HSE06 run on Sb₂S₃, 2D form, -0.5% biaxial strain in its plane finished: calculated Eg (direct) = 1.362 eV
GLLB-SC run on thortveitite-type In2Ge2O7 [C2/m] finished: calculated Eg (direct) = 4.388 eV [experimental value: band gap = 4.43 eV]
PBEsol run on rhombohedral Y₄InN₅ [R3̄m] finished: electron effective mass = 0.31 m_0
MACE-MPA-0 (machine-learned potential) run on monoclinic AgVS₂ [C2/m] finished: Hill-averaged shear modulus GH = 31.70 GPa, modulus of elasticity (Hill average) = 80.32 GPa, ω_max(Γ) of the simulation cell = 366.5 cm^-1, νH = 0.267, longitudinal sound velocity vl (polycrystalline) = 4.336 km s⁻¹, shear sound speed (polycrystalline) = 2.445 km s⁻¹
PET-OMat-S (machine-learned potential) run on wurtzite HgS, started as wurtzite finished: mean atomic volume = 27.0 Å³/atom [experimental value: HgS (F-43m): volume = 25.05 Å³/atom (diffraction)]
GFN1-xTB (tight binding) run on InN, +0.5% biaxial strain in the (0001) plane finished: energy difference ΔE with respect to the unstrained lattice = 0.365 meV atom⁻¹, half-trace of the in-plane stress tensor (compression negative) = 0.671 GPa
PBE+U run on tetragonal FeVSbO₆ [P4₂nm] finished: enthalpy of formation = -2.06 eV per atom
GW (G0W0@PBE) run on BaS [F-43m] finished: calculated Eg (direct) = 4.797 eV [experimental value: BaS (phase not stated): smallest direct gap = 3.94 eV (2 K, at X)]
r2SCAN run on monoclinic WMoO₆ [C2/m] finished: enthalpy of formation = -2.15 eV per atom
PBEsol run on trigonal HfWCrC₃ [P3m1] finished: density of states within about 0.2 eV of the Fermi energy = 0.358 states/eV per atom, near-EF spin polarization = 23.29 %, largest local spin magnetic moment μ_spin = 1.679 μB
PBEsol run on Sr2NbSnO6 [I4/m] finished: mass density = 5.881 g/cc, average nearest-neighbor distance = 2.128 Å, unit-cell edge length a = 5.717 Å, c lattice constant = 8.341 Å, average Nb-site bond length (6 nearest neighbors) = 1.997 Å
PBEsol run on Pr2Ta2O9 [C2/m] finished: mean atomic volume = 13.3 Å³/atom [experimental value: Pr2Ta2O9 (P21/c): volume = 14.02 Å³/atom (diffraction)]
PBE run on orthorhombic HfTi₂V₂N₅ [Immm], +4.5% shear strain between [100] and [001] finished: density of states within about 0.2 eV of the Fermi energy = 0.615 states/eV per atom
PET-OMat-S (machine-learned potential) run on 24R-SiC, +4.5% shear strain between [1-100] and [0001] finished: energy difference ΔE with respect to the unstrained lattice = 10.49 meV atom⁻¹, tangential stress = 7.075 GPa
HSE06@PBE run on hexagonal CaTeO₄ [P6₂22] finished: calculated band-gap energy = 4.22 eV
vdW-DF-cx run on In3GaSe3S [P3m1], +1.2% biaxial strain in the (0001) plane (remark: doubtful: the gap is so narrow that the bands may be crossed or inverted) finished: calculated band-gap energy = 0.10 eV
PBE run on MgIrSb2 [R3m] finished: mass density = 6.453 g/cc, average nearest-neighbor distance = 2.604 Å, unit-cell edge length a = 4.360 Å, c lattice constant = 21.57 Å, average distance from the Sb site to its first coordination shell = 2.665 Å
r2SCAN+D3(BJ) run on tetragonal Nb₄TiN₅ [I4/mmm], +1% biaxial strain in the (100) plane finished: energy difference ΔE with respect to the unstrained lattice = 3.576 meV atom⁻¹, half-trace of the in-plane stress tensor (compression negative) = 5.438 GPa
LDA run on trigonal TaZr₅C₄Si₂ [P3̄m1], on the lattice of TaTi5C4Si2 finished: average nearest-neighbor distance = 2.215 Å, average distance from the Zr site to its first coordination shell = 2.157 Å
LDA run on tetragonal W₃MoO₁₂ [I4mm], +2% uniaxial strain along [110] finished: calculated Eg (direct) = 0.300 eV
MACE-MPA-0 (machine-learned potential) run on marcasite-type FeP₂ [Pnnm], +4.5% biaxial strain in the (001) plane finished: energy difference ΔE with respect to the unstrained lattice = 63.83 meV atom⁻¹, half-trace of the in-plane stress tensor (compression negative) = 16.76 GPa
PBEsol run on Cs2PtI6 [Fm-3m] finished: νH = 0.269, longitudinal sound velocity vl (polycrystalline) = 1.837 km s⁻¹, shear sound speed (polycrystalline) = 1.033 km s⁻¹, Debye temperature (elastic) = 100.2 K
WC run on AlB2-type CaSi2 [P6/mmm] (remark: doubtful) finished: average Fermi velocity = 6.504 10⁵ m/s
LDA run on orthorhombic Pb₄SSe₃ [Pmm2] (remark: doubtful: the gap is so narrow that the bands may be inverted) finished: electron effective mass = 0.12 m_0
HSE06 run on GaN, on the lattice of AlN finished: calculated Eg (direct) = 4.022 eV [experimental value: unstrained GaN (P63mc): band gap = 3.3 eV (298 K)]
LDA run on orthorhombic PdCl₂ [Pnnm], on the lattice of CrCl2 finished: average nearest-neighbor distance = 2.357 Å, average Pd-site bond length (6 nearest neighbors) = 2.407 Å
PBE run on hexagonal Mg₂CrB₆ [P6/mmm] (remark: doubtful) finished: density of states within about 0.2 eV of the Fermi energy = 0.399 states/eV per atom
PBE+U run on triclinic Ba₆TiV₅O₁₈ [P1] finished: largest local spin magnetic moment μ_spin = 1.810 μB
PBE run on MoS₂, 2D form, -1.6% biaxial strain in its plane finished: IP = 5.82 eV
PBEsol run on tetragonal ZrSiO₄ [P4/nbm] finished: minimum optical phonon frequency ω_min at the Γ point (imaginary modes negative) = 169.3 cm^-1, mean high-frequency relative permittivity = 4.735, zero-frequency electronic refractive index (directional average) = 2.176, birefringence Δn (ne − no) = -0.076 [experimental value: ZrSiO4 (zircon, I41/amd): electronic permittivity = 3.84 (above 10^12 Hz), refractive index = 1.923 (white light), size of the birefringence = 0.055 (at 589 nm)]
PET-MAD-S 1.6 (machine-learned potential) run on orthorhombic AgLiTa₂S₆ [Cmmm] finished: enthalpy of formation = -0.81 eV per atom
r2SCAN run on Bi₃AsSe₆, 2D form, +2.4% uniaxial strain along a shortest lattice vector (remark: doubtful) finished: IP = 6.14 eV